Crystal, Symmetry, System, Method, Volume [Å³/atom], experiment
Al2 F9 In1, "P4/mmm, no. 123", -, PBEsol, 14, -
Na1 O4 V1 Zn1, "Cmcm, no. 63", -, PBE, 12, -
ordered BaTi0.5Zr0.5O3, "P4/mmm, no. 123", +2% uniaxial deformation along [100], PBEsol, 14, -
ordered Si0.375Ge0.625, "P-43m, no. 215", "(001) biaxial strain, ε = +1%", LDA, 21, -
zinc-blende gallium bismuthide, "F-43m, no. 216", -, AM05, 33, -
In2Ga3As5, C2, -2.4% uniaxial strain along [100], PBEsol, 25, -
Au2 Mn1, "I4/mmm, no. 139", "(001) biaxial strain, ε = +0.8%", rSCAN, 17, -
gold(I) bromide (AuBr), "Fm-3m, no. 225", -, PBE+D3(BJ), 23, AuBr (I41/amd): volume = 27.85 Å³/atom (diffraction)
InGa2N3, Cm, -1.5% biaxial strain in the (001) plane, PET-OMat-S (machine-learned potential), 13, -
Ge3 O8 Zr1, "Pm, no. 6", -, PBEsol, 13, -
Ni2W3, Immm, -, PBEsol, 14, -
Ag1 O4 P1 Sr1, "Cmcm, no. 63", -, PBEsol, 14, -
cerium oxytelluride (Ce2O2Te), "I4/mmm, no. 139", -, MACE-MPA-0 (machine-learned potential), 21, volume = 21.57 Å³/atom (diffraction)
Bi1 Cu1 H4, "Cmmm, no. 65", -, rev-vdW-DF2, 11, -
Si4Ge2CSn, P3m1, P3m1 order with 27% unlike pairs, GFN1-xTB (tight binding), 20, -
C2 Hf1 Si1, "P63mc, no. 186", -, r²SCAN+rVV10, 13, -
Zr3Si3N8, R3, -, PBE, 12, -
diamond cubic tin, -, "(001) biaxial strain, ε = +0.5%", PBE, 37, unstrained Sn (Fd-3m): volume = 34.19 Å³/atom (diffraction)
magnesium silicon nitride (MgSiN2), "R-3m, no. 166", -, MACE-MPA-0+D3(BJ) (machine-learned potential), 8, -
SiGeO4, Pmn21, -, MACE-MPA-0+D3(BJ) (machine-learned potential), 9, -
wurtzite boron arsenide, -, "(0001) biaxial strain, ε = +2.4%", MACE-MPA-0 (machine-learned potential), 15, unstrained BAs (F-43m): volume = 13.63 Å³/atom (diffraction)
CuInCl4, P2/m, at 2 GPa, PBE+D3(BJ), 21, -
lead hafnate (PbHfO3), "P4mm, no. 99", -, PBE, 15, PbHfO3 (Pbam): volume = 13.97 Å³/atom (diffraction)
bismuth antimonate (BiSbO4), "P-4m2, no. 115", at 10 GPa, PET-OMAD-S (machine-learned potential), 12, "BiSbO4 (C2/c) at ambient pressure: volume = 12.86 Å³/atom (293 K, diffraction)"
α-PbO2-type tin dioxide, -, -, r2SCAN, 12, SnO2 (P42/mnm): volume = 11.92 Å³/atom (diffraction)
RuW2NbO8, Cmmm, at 12 GPa, PET-MAD-S 1.6 (machine-learned potential), 11, -
ScAlO3 perovskite, Pnma, -, MACE-MPA-0 (machine-learned potential), 10, "volume = 9.30 Å³/atom (283 K, diffraction)"
ordered InP0.5As0.5, "R3m, no. 160", -, GFN1-xTB (tight binding), 27, -
SnGeSi4N8, Pm, -, GFN1-xTB (tight binding), 12, -
Bi1 Ga1 N2, "P3m1, no. 156", -, r²SCAN+rVV10, 16, -
ZrTi3O8, P2, -, rigid-ion Morse (force field), 11, -
AuInCl4, C2/m, -, LDA, 23, -